Computed values

Within GW (G₀W₀@PBE), ordered Ga0.75Al0.25As (space group No. 8) is found to have a theoretical smallest direct gap of 1.567 eV. In experiments on Ga0.75Al0.25As (alloy, F-43m), the band gap is 1.81 eV (film, 300 K, direct, reflectivity). Within r2SCAN0, gamma-Ge3N4 (space group No. 227) (+1.5% (001) biaxial strain, out-of-plane dimension fixed) is found to have a theoretical smallest direct gap of 4.227 eV. Within GW (G₀W₀@PBE), beta-NaS (+0.5% uniaxial strain parallel to [0001]) is found to have a theoretical smallest direct gap of 2.852 eV. rutile GeO2 (space group No. 136) (+2% (001) biaxial strain) was studied in GW (G₀W₀@PBE), where its theoretical smallest direct gap equals 2.574 eV. In the lab, unstrained GeO2 (rutile, P42/mnm) shows a band gap of 4.68 eV (10 K, optical absorption). Within PBE0, BaSrTi2O6 (space group P4/mmm) is found to have a theoretical smallest direct gap of 4.238 eV. When BaSrTi2O6 (alloy, Pm-3m) is measured, the smallest direct gap is 3.96 eV (film, optical transmittance). Mg3ZnTe4 (space group Cmmm) (+3% uniaxial strain along [001]) was studied in PBEsol (remark: doubtful: the gap is so narrow that the bands may be crossed or inverted), where its theoretical smallest direct gap equals 0.196 eV. Within PBEsol, Ba2CsAsBr2 (space group No. 187) (-1.5% (0001) biaxial strain) is found to have a theoretical smallest direct gap of 0.993 eV. Na6S5O (space group P31m) (-1.5% biaxial strain in the (0001) plane) was studied in r2SCAN, where its theoretical smallest direct gap equals 1.561 eV. K2BiSbO6 (space group R3) (-1.5% biaxial strain in the (10-10) plane) was studied in PBE0@PBE, where its theoretical smallest direct gap equals 3.694 eV. Within mBJ, SnTiCd2O6 (space group No. 146) is found to have a theoretical smallest direct gap of 3.965 eV. Within HSE06@PBE, MgZnSe2 (space group P3m1) (-1.6% biaxial strain in the (0001) plane) is found to have a theoretical smallest direct gap of 2.696 eV. α-GaLiO2 was studied in HSE06@PBE, where its theoretical smallest direct gap equals 5.576 eV. Experiment gives GaLiO2 (Pna21) a band gap of 5.6 eV (powder, optical band gap). Within GW (G₀W₀@PBE), Y2GeSiO7 (space group No. 8) (+1.5% (010) biaxial strain) is found to have a theoretical smallest direct gap of 6.446 eV. AlGaIn2N4 (space group No. 156) (-1% (0001) biaxial strain) was studied in GW (G₀W₀@PBEsol), where its theoretical smallest direct gap equals 1.082 eV. orthorhombic GeS (space group Pnma) was studied in LDA, where its theoretical smallest direct gap equals 0.997 eV. Experiment gives GeS (Pnma) a smallest direct gap of 1.7 eV (single crystal, 20 K, photoreflectance). Within HSE06, InSc2Y3N6 (space group No. 156) is found to have a theoretical smallest direct gap of 2.079 eV. Within HSE06, ordered PbS0.5Se0.5 (space group No. 166) (+3% (0001) biaxial strain) is found to have a theoretical smallest direct gap of 0.768 eV. In experiments on unstrained PbS0.5Se0.5 (alloy, Fm-3m), the band gap is 0.33 eV (300 K). Within PBE0@PBE, fluorite-type HgF2 (pressurized to 10 GPa) is found to have a theoretical smallest direct gap of 3.739 eV. InGaAl2Se6 (space group R3) (+2.25% shear strain between [0001] and [1-100]) was studied in HSE06@PBE, where its theoretical smallest direct gap equals 1.118 eV. Sn2OF2 (space group No. 12) (-0.75% uniaxial strain parallel to [001]) was studied in rev-vdW-DF2, where its theoretical smallest direct gap equals 2.586 eV. Within r2SCAN, Si2GeO6 (space group No. 21) (+2% (001) biaxial strain) is found to have a theoretical smallest direct gap of 5.407 eV. As2O5 (space group Fdd2) (-2.4% biaxial strain in the (100) plane) was studied in HSE06@PBE, where its theoretical smallest direct gap equals 4.046 eV. Within PBE0@PBE, HgCs2O2 (space group No. 139) (-1% (001) biaxial strain) is found to have a theoretical smallest direct gap of 4.348 eV. Within PBE, LuAlLa2O6 (space group No. 156) is found to have a theoretical smallest direct gap of 2.585 eV.